{"formula": "rutile TiO2 with 2 Al for Ti and 1 O vacancy in 8 formula units", "case": "one quasi-random cell, stress-free, space group Cm, the ideal rutile cell's axes a ≤ b", "xc": "r2SCAN+rVV10", "remark": "not checked against measurements", "lattice constant a [Å]": 4.555, "lattice constant b [Å]": 4.555, "lattice constant c [Å]": 2.941, "volume per formula unit [Å³]": 30.49, "largest deviation of a cell angle from 90° [degrees]": 2.1}
{"formula": "CuS2", "sg": "Pnnm", "case": "axes c < a < b", "xc": "DFT (r2SCAN)", "lattice constant a [Å]": 4.705, "lattice constant b [Å]": 5.812, "lattice constant c [Å]": 3.590}
{"formula": "rocksalt SnP", "experiment": "a = 5.536 Å (NaCl type, high-pressure phase quenched to ambient, powder X-ray diffraction)", "xc": "RPBE", "lattice constant a [Å]": 5.6343}
{"formula": "rutile cell of 8 TiO2 formula units in which 2 In and 1 W occupy Ti sites", "case": "lowest arrangement found, stress-free, space group Imm2, the ideal rutile cell's axes a ≤ b", "xc": "r2SCAN+rVV10", "remark": "not checked against measurements", "lattice constant a [Å]": 4.703, "lattice constant b [Å]": 4.703, "lattice constant c [Å]": 3.054, "volume per formula unit [Å³]": 33.74, "largest deviation of a cell angle from 90° [degrees]": 2.3}
{"formula": "aluminum- and scandium-doped Pca2_1 Hf0.5Zr0.5O2 with the two dopants on 6.25% and 6.25% of the cation sites respectively and 3.12% of the O sites vacant for charge compensation", "case": "stress-free, one quasi-random Hf14Zr14Al2Sc2O62 cell", "xc": "r2SCAN+rVV10", "remark": "not checked against measurements; a more distorted form of the stress-free polar phase is lower", "lattice constant a [Å]": 5.212, "lattice constant b [Å]": 5.032, "lattice constant c [Å]": 5.041}
{"formula": "perovskite SrTiO3 with 1 W for Ti and 1 Sr vacancy in 8 formula units", "case": "lowest arrangement found, stress-free, space group R3, pseudocubic axes a ≤ b ≤ c", "xc": "DFT-PBEsol", "remark": "not checked against measurements", "lattice constant a [Å]": 3.891, "lattice constant b [Å]": 3.891, "lattice constant c [Å]": 3.891, "volume per formula unit [Å³]": 58.93, "mean bond angle at the anions that join octahedra [degrees]": 170.4}
{"formula": "YIrGe2", "sg": "Immm", "case": "axes a < b < c", "xc": "DFT (r2SCAN)", "lattice constant a [Å]": 4.270, "lattice constant b [Å]": 8.836, "lattice constant c [Å]": 16.065}
{"formula": "polar orthorhombic ZrO2 (space group Pca2_1) with 6.25% of the cations replaced by Al and 3.12% of the anions replaced by F", "case": "stress-free, one quasi-random Zr30Al2O62F2 cell", "xc": "DFT (r2SCAN)", "remark": "not checked against measurements", "lattice constant a [Å]": 5.299, "lattice constant b [Å]": 5.053, "lattice constant c [Å]": 5.085}
{"formula": "AuCd-type MoPt", "experiment": "a = 4.475, b = 2.729, c = 4.914 Å (on the paper's own axes)", "xc": "DFT (r2SCAN)", "lattice constant a [Å]": 4.4761, "lattice constant b [Å]": 2.7304, "lattice constant c [Å]": 4.9521}
{"formula": "polar orthorhombic (Pca21) HfO2 with Gd on 6.25% of the cation sites and Ta on 6.25% of the cation sites", "case": "stress-free, one quasi-random Hf28Gd2Ta2O64 cell", "xc": "DFT (r2SCAN)", "remark": "not checked against measurements", "lattice constant a [Å]": 5.260, "lattice constant b [Å]": 5.050, "lattice constant c [Å]": 5.076}
{"formula": "polar orthorhombic (Pca21) HfO2", "case": "(011) film at +3% biaxial strain", "xc": "r2SCAN+rVV10", "remark": "not checked against measurements", "lattice constant a [Å]": 5.388, "lattice constant b [Å]": 5.032, "lattice constant c [Å]": 5.077}
{"formula": "wurtzite GaN with B on 25% of the cation sites", "case": "stress-free, one quasi-random Ga36B12N48 cell", "xc": "DFT (LDA)", "remark": "not checked against measurements", "lattice constant a [Å]": 2.995, "lattice constant c [Å]": 4.926}
{"formula": "hexagonal Mg2Ni", "sg": "P6222", "experiment": "a = 5.19, c = 13.21 Å (Mg2Ni type)", "xc": "DFT (r2SCAN)", "lattice constant a [Å]": 5.150, "lattice constant c [Å]": 13.105}
{"formula": "Al/F co-substituted rutile TiO2 (1 Ti-site Al and 1 O-site F per 16 f.u.)", "case": "lowest arrangement found, stress-free, space group Cm, the ideal rutile cell's axes a ≤ b", "xc": "DFT-PBEsol", "remark": "not checked against measurements", "lattice constant a [Å]": 4.587, "lattice constant b [Å]": 4.587, "lattice constant c [Å]": 2.936, "volume per formula unit [Å³]": 30.89, "largest deviation of a cell angle from 90° [degrees]": 0.5}
{"formula": "layered h-ZnO (constrained to planar sheets)", "case": "clamped to the wurtzite phase's (0001) plane at -3% biaxial strain", "xc": "r2SCAN+rVV10", "remark": "not checked against measurements", "lattice constant a [Å]": 3.129, "lattice constant c [Å]": 5.077}
{"formula": "RP Sr4Ti3O10", "case": "(001) film at +1% biaxial strain, space group Fmm2, the ideal Ruddlesden-Popper cell's axes a ≤ b", "xc": "r2SCAN+rVV10", "remark": "not checked against measurements", "lattice constant a [Å]": 3.932, "lattice constant b [Å]": 3.932, "lattice constant c [Å]": 27.897, "volume per formula unit [Å³]": 215.69, "mean bond angle at the anions that join octahedra [degrees]": 177.0}
{"formula": "polar orthorhombic (Pca2_1) HfO2, Ce on 12.5% of cation sites, dopants filling adjacent cation planes in turn, planes normal to the polar phase's c axis", "case": "stress-free, Hf28Ce4O64 cell", "xc": "DFT (LDA)", "lattice constant a [Å]": 5.216, "lattice constant b [Å]": 5.038, "lattice constant c [Å]": 5.056}
{"formula": "polar orthorhombic (Pca21) Hf0.75Zr0.25O2 with Sc on 6.25% of the cation sites and compensating vacancies on 1.56% of the O sites", "case": "stress-free, one quasi-random Hf23Zr7Sc2O63 cell", "xc": "DFT (LDA)", "remark": "not checked against measurements", "lattice constant a [Å]": 5.180, "lattice constant b [Å]": 4.986, "lattice constant c [Å]": 5.016}
{"formula": "wurtzite AlN alloyed with Lu at 16.7% of the cation sites", "case": "stress-free, one quasi-random Al40Lu8N48 cell", "xc": "DFT (r2SCAN)", "remark": "not checked against measurements", "lattice constant a [Å]": 3.211, "lattice constant c [Å]": 5.057}
{"formula": "polar orthorhombic (Pca21) ZrO2 with Ga on 6.25% of the cation sites, Sc on 6.25% of the cation sites and compensating vacancies on 3.12% of the O sites", "case": "stress-free, one quasi-random Zr28Ga2Sc2O62 cell", "xc": "DFT-PBEsol", "remark": "not checked against measurements; the polar phase is strongly distorted", "lattice constant a [Å]": 5.244, "lattice constant b [Å]": 5.053, "lattice constant c [Å]": 5.070}
{"formula": "RP Ca3Hf2O7", "case": "(001) film at -2% biaxial strain, space group Cmc21, the ideal Ruddlesden-Popper cell's axes a ≤ b", "xc": "DFT-PBEsol", "remark": "not checked against measurements", "lattice constant a [Å]": 3.922, "lattice constant b [Å]": 3.922, "lattice constant c [Å]": 20.053, "volume per formula unit [Å³]": 154.21, "mean bond angle at the anions that join octahedra [degrees]": 145.5}
{"formula": "layered hexagonal (held flat) AlN", "case": "clamped to the wurtzite phase's (0001) plane at +2% biaxial strain", "xc": "DFT-PBEsol", "remark": "not checked against measurements", "lattice constant a [Å]": 3.175, "lattice constant c [Å]": 4.300}
{"formula": "Hf0.5Zr0.5O2:Ca (Pca2₁, 3.12% cation-site substitution, 1.56% of O sites vacant for charge balance)", "case": "stress-free, one quasi-random Zr16Hf15CaO63 cell", "xc": "DFT (r2SCAN)", "remark": "not checked against measurements", "lattice constant a [Å]": 5.269, "lattice constant b [Å]": 5.056, "lattice constant c [Å]": 5.099}
{"formula": "wurtzite ZnO alloyed with Cd at 33.3% of the cation sites", "case": "stress-free, one quasi-random Zn32Cd16O48 cell", "xc": "DFT (r2SCAN)", "remark": "not checked against measurements", "lattice constant a [Å]": 3.361, "lattice constant c [Å]": 5.365}